## defect chalcopyrite zinc gallium telluride
HSE06 hybrid DFT results
calculated minimum vertical gap between the valence and conduction bands: 1.99 eV
lab value: band gap 1.35 eV (defect chalcopyrite, 298 K, structure uncertain)

## Sr2RhC2 in P-3m1, trigonal
r²SCAN, at 300 K with vibrations results
vibrationally corrected r²SCAN volume at 300 K: 21.20 Å³ per atom

## MgZnSnO4 in P4122, tetragonal
DD-r²SCANH with spin-orbit coupling results
calculated bandgap energy: 5.3 eV

## MnOs in Pm-3m, cubic
r2SCAN meta-GGA results
calculated bandgap energy: 0.0 eV

## SbTe in Fm-3m, cubic
r²SCAN+rVV10 results
net magnetic moment μ: 0.0 μB per atom

## sodium oxalate in P21/c, monoclinic
HSE06 hybrid DFT results
calculated bandgap energy: 5.1 eV

## MnRh4 in I4/m
r2SCAN meta-GGA results
B_0: 229 GPa

## Rb2ZnSnTe4 in I-42m, tetragonal
r²SCAN+rVV10 results
net magnetic moment μ: 0.0 μB per atom

## BaAg2SiS4 in I-42m, tetragonal
HSE06 hybrid DFT results
calculated bandgap energy: 2.0 eV
lab value: band gap 2.32 eV (powder, diffuse reflectance)

## AgCd3 in P-6m2
r2SCAN meta-GGA results
signed spin polarisation of the current (majority +, minority −): 0.00 %
smallest principal plasma frequency: 7.72 eV
free-carrier plasma frequency along the direction where it is highest: 7.77 eV
resistivity–mean free path product: 11.8 10⁻¹⁶ Ω m²
resistivity–mean free path product along the most favorable axis: 11.3 10⁻¹⁶ Ω m²
worst-axis ρλ product: 13.0 10⁻¹⁶ Ω m²

## YTa3O9 in P21/m, (102) surface
r²SCAN+rVV10 results
specific surface energy: 1.3 J/m²

## Fe3Se4S2 in Pm
r2SCAN meta-GGA results
κ_ph,a (300 K, r2SCAN BTE): 15.06 W/(m·K)
lattice thermal conductivity along the b axis at 300 K (BTE, r2SCAN): 24.70 W/(m·K)
c-axis κ_lat at 300 K from first-principles Boltzmann transport (r²SCAN): 13.52 W/(m·K)
Λ at κ_cum/κ_L = 0.5 (r2SCAN phonon BTE, 300 K): 56.5 nm
isotropic average of the lattice thermal conductivity tensor at 300 K without isotopic disorder (phonon Boltzmann equation, r2SCAN meta-GGA): 19.45 W/(m·K)
4-phonon to total scattering rate ratio τ_4ph⁻¹/τ_tot⁻¹ for heat-carrying modes at 300 K (r2SCAN): 2.98 %

## γ-CuMoO4 in P-1
r²SCAN+U results
ΔH_f: -1.5 eV atom⁻¹

## ordered ZnSe0.8S0.2 in Imm2, orthorhombic
r²SCAN+rVV10 results
net magnetic moment μ: 0.0 μB per atom

## Ti2VMo2 in R-3m, rhombohedral
r2SCAN meta-GGA results
V/N: 15 Å³ per atom

## Cd3In2S6 in R3, rhombohedral
TASK results
calculated bandgap energy: 2.6 eV

## Mg2AuInS4 in Cm, monoclinic
HSE06 hybrid DFT results
ΔH_f: -1.0 eV atom⁻¹

## Ta4GaSi in P4/mcc, (221) surface
r2SCAN meta-GGA results
electron work function: 4.2 eV

## KNa2Sb in Fm-3m, (100) surface
r²SCAN+rVV10 results
specific surface energy: 0.5 J/m²

## Sr3In8Sn3 in Immm, orthorhombic
r²SCAN+rVV10 results
mass density: 6.42 g/cm^3
energy above the lowest-energy combination of other phases: 31 meV atom⁻¹
atomization energy per atom: 3.07 eV atom⁻¹
N(E_F): 0.33 per eV per atom

## Ca2BiF in P4/nmm, tetragonal
BSE on r²SCAN results
F K-edge XLD: 1.17 Mb
energy of the first F K-edge peak below the conduction band minimum (BSE): -0.4 eV

## Cu3AsSe4 in I-42m, tetragonal, temperature: 300, grain: 20, mass of: As, mass: 27.0
Boltzmann equation in r²SCAN, with As's mass set to 27 results
remark: without scattering by electrons
r2SCAN lattice thermal conductivity κ_lat in the b direction at 300 K from the Boltzmann transport equation with one element's mass altered: 4.79 W/(m·K)
r²SCAN Boltzmann transport lattice thermal conductivity κ_lat along c at 300 K with an artificial mass for one element: 3.76 W/(m·K)
mean phonon thermal conductivity κ_ph for 20 nm grains at 300 K from the Boltzmann transport equation with r2SCAN force constants and an altered mass for one atomic species: 1.30 W/(m·K)

## SmAg2Ge2 in I4/mmm, tetragonal
r2SCAN meta-GGA results
V/N: 20 Å³ per atom

## PrPdGa3 in I-4m2, tetragonal
r²SCAN, for the best-conducting or the mean polarisation results
remark: above a zero of ε1 at 1.54 eV that is too damped to count
lowest plasmon resonance energy (max-conductivity or avg. polarization): 13.72 eV

## InGeSe3 in P-31m, trigonal
MPB, on r²SCAN with the gap of HSE06 results
minimum pitch between two waveguides at 1550 nm: 1308 nm

## Sc5Ge4 in Pnma, orthorhombic, no spin
r2SCAN meta-GGA results
V/N: 20 Å³ per atom

## GaBi2Te in P4/mmm
r²SCAN+rVV10 results
V/N: 30 Å³ per atom

## KC2O2N5 in P-1, triclinic
r2SCAN meta-GGA results
shear modulus G: 8 GPa
modulus of elasticity: 21 GPa

## Cu2BeGeTe4 in I-4, tetragonal
HSE06 hybrid DFT results
n-type Fermi surface complexity factor N_v*K* from HSE06: 1.9
effective mass m* of electrons along the axis of smallest mass from the HSE06 hybrid functional: 0.25 m0
HSE06 electron effective mass along the heaviest direction: 0.26 m0
smallest HSE06-calculated vertical energy difference between the electron band and the next band near the CB edge: 1.37 eV
assured Fermi surface complexity factor for electrons from HSE06: 1.9
assured DOS mass m_d* for electrons from HSE06: 0.39 m0

## Ca2FeAlPO3 in P4/nmm, tetragonal
r2SCAN meta-GGA results
site magnetic moment (max.): 2.28 μB
magnetic polarization J: 0.00 T
unsigned degree of spin polarisation at E_F: 0.00 %
magnetic energy difference ΔE = E_other − E_FM (lowest-energy other order): -162 meV per magnetic atom

## Ta4Nb4Ru in I4/mmm, tetragonal
phonons alone in r²SCAN, at 300 K results
electron mean free path λ at 300 K (r2SCAN): 3.9 nm

## SrNb6O16 in Amm2
G0W0@r²SCAN (with r²SCAN's spin-orbit coupling added) results
smallest direct bandgap in single-shot GW (G₀W₀) with spin–orbit effects: 3.91 eV
calculated energy difference between the lowest direct and fundamental quasiparticle gaps (G₀W₀ including spin–orbit coupling): 0.62 eV